DFT results

## ScGe2SbTe5 (P3m1)
rev-vdW-DF2 results
volume: 29.2 Å³ per atom

## Cd4SSeTe2 (P3m1)
PBEsol results
formation enthalpy: -0.46 eV/atom

## Mg2MoN2F (P-6m2)
revPBE results
volume: 11.9 Å³ per atom

## zinc-blende FeN, at a pressure of 3 GPa
PBE results
remark: doubtful
electronic density of states near the Fermi level (within about 0.2 eV): 0.657 states/eV per atom
⟨vF⟩: 3.621 10⁵ m/s

## InBr (Pm-3m)
PBEsol results
crystallographic density Dx: 5.584 g/cm^3
avg. NN distance rNN: 3.350 angstrom
a: 3.869 angstrom
⟨d⟩ from the In site to its 8 NNs: 3.350 angstrom
experiment: InBr (Cmcm): density = 4.98 g/cm³

## LaAgOSe (P3m1)
PBEsol results
formation enthalpy: -1.66 eV/atom

## PtNi3GeSi3 (Pm), -3% [001] uniaxial strain
LDA results
calculated energy band gap: 0.00 eV

## α-GeTe (R3m)
PBE results
volume: 28.9 Å³ per atom
experiment: GeTe (Fm-3m): volume = 26.81 Å³/atom (diffraction)